Simulation summary

| crystal | symmetry | system | functional | remark | result | measured |
|---|---|---|---|---|---|---|
| trigonal Sn3Cd2HgTe6 | P3m1 | - | HSE | - | calculated min. direct gap 0.993 eV | - |
| hexagonal Ti2W3N5 | P-6m2 | - | HSE | doubtful: it includes the strain energy of another functional's geometry | formation energy from the elements -0.9 eV atom⁻¹ | - |
| tetragonal MgSnHg2S4 | I-42m | - | GGA-PBEsol | - | calculated energy gap 0.5 eV | - |
| cubic Cu3AuN | Pm-3m | - | HSE | - | formation energy from the elements 0.2 eV atom⁻¹ | - |
| trigonal Na2LiIrBr6 | P-3m1 | - | rev-vdW-DF2 | - | formation energy from the elements -1.2 eV atom⁻¹ | - |
| monoclinic InGaBAs3 | Cm | - | CAM-B3LYP | - | calculated energy gap 3.3 eV | - |
| monoclinic BaZrAsPO8 | Cm | -1.6% (001) biaxial strain | HSE | - | calculated energy gap 6.0 eV | - |
| NbAuAl2 | P4/mmm | on the lattice of NbRhAl2 | revTPSS | - | near-Fermi-level density of states (DOS, window half-width ≈ 0.2 eV) 0.355 states/eV per atom; average vF 5.714 10⁵ m/s | - |
| Heusler ZrAu2In | - | - | vdW-DF2 | - | average volume per atom 22 Å3/atom | volume = 19.05 Å³/atom (diffraction) |
| trigonal TiSi3C4 | P3m1 | - | GFN1-xTB (tight binding) | - | compression modulus 189 GPa | - |
| monoclinic CaSe2 | C2/c | - | DFT-LDA | doubtful: the gap is so narrow that the bands may be crossed or inverted | calculated min. direct gap 0.185 eV | - |
| Sr2IrH5 | I4mm | - | PET-OMAD-S (machine-learned potential) | without LO-TO splitting | highest Γ-point phonon frequency 1938 1/cm | - |
| HgS | R3m | - | GGA-PBEsol | - | lowest optical-branch frequency at the BZ center (negative for an imaginary mode) 20.19 1/cm; lattice thermal conductivity (κxx + κyy + κzz)/3 at room temperature 1.599 W/(m K); κL perpendicular to c at room temperature 1.614 W/(m K); average lattice thermal conductivity of the isotopically pure crystal at room temperature 1.603 W/(m K) | - |
| trigonal BaTiNb2O8 | P-3m1 | - | HSE | - | calculated min. direct gap 4.600 eV | - |
| tetragonal LiKAl2S4 | I-4 | - | GGA-PBEsol | doubtful | harmonic mean of the directional hole effective masses 2.588 m₀ | - |
| tetragonal FeCoNi2 | P4/mmm | -2% (001) biaxial strain | HSE | without LO-TO splitting | highest Γ-point phonon frequency 306 1/cm | - |
| tetragonal Ti4Cr | I4/m | - | SevenNet-l3i5 (machine-learned potential) | - | compression modulus 108 GPa | - |
| rhombohedral MgCd3S2Se2 | R3m | at 1.5 GPa | r2SCAN+D3(BJ)-ATM | - | calculated energy gap 1.4 eV | - |
| Ni2AuGa | P4/mmm | +2.4% biaxial strain in the (001) plane | r2SCAN+rVV10 | - | average volume per atom 13 Å3/atom | - |
| monoclinic Ta2NbOs3Rh6 | C2/m | - | HSE | - | average volume per atom 14 Å3/atom | - |
| TaPdGe | P-6m2 | - | r²SCAN | - | ρ(300 K) 62 μΩ cm | - |
| Zn2HgPI3 | Pm | - | GGA-PBEsol | - | harmonic mean of the directional hole effective masses 0.439 m₀; polycrystalline shear modulus in the Voigt-Reuss-Hill approximation 9.87 GPa; polycrystalline Young's modulus (Hill) 25.62 GPa; Hill-averaged Poisson ratio 0.297; polycrystalline P-wave velocity 2.492 km/s | - |
| NbWB2 | Amm2 | - | GGA-PBEsol | - | average volume per atom 11 Å3/atom | - |
| tetragonal Ga5P2AsSb2 | I-4m2 | - | GGA-PBEsol | - | θD from the mean sound velocity 321.1 K | - |
| ZrRhBi | F-43m | +2% biaxial strain in the (001) plane, other dimensions held | MACE-MPA-0+D3(BJ) (machine-learned potential) | - | energy relative to the unstrained structure 17.08 meV per atom; direction-averaged in-plane stress σip (positive for tension) 5.983 GPa | - |
| Ti2VAlC2 | P63mc | - | rev-vdW-DF2 | - | formation energy from the elements -0.8 eV atom⁻¹ | - |
| MgVI4 | P2/m | - | SCAN0 | - | largest single-site spin moment (m_max) 2.700 μ_B | - |
| tetragonal In2TeS4 | I4/m | - | r²SCAN | - | average volume per atom 27 Å3/atom | - |
| SnSi3 | Pmmn | -1.5% biaxial strain in the (010) plane | HSE | - | calculated min. direct gap 0.760 eV; energy relative to the unstrained structure 5.866 meV per atom; direction-averaged in-plane stress σip (positive for tension) -2.720 GPa | - |
| tetragonal SnSi5C6 | P-4m2 | - | r²SCAN | - | formation energy from the elements -0.1 eV atom⁻¹ | - |
| Cs3K2AuSb2 | R-3m | -1.2% biaxial strain in the (0001) plane | r²SCAN | without LO-TO splitting | highest Γ-point phonon frequency 159 1/cm | - |
| Ta2Pb | I4/mmm | - | PET-MAD-S 1.6 (machine-learned potential) | - | lowest optical-branch frequency at the BZ center (negative for an imaginary mode) 102.3 1/cm | - |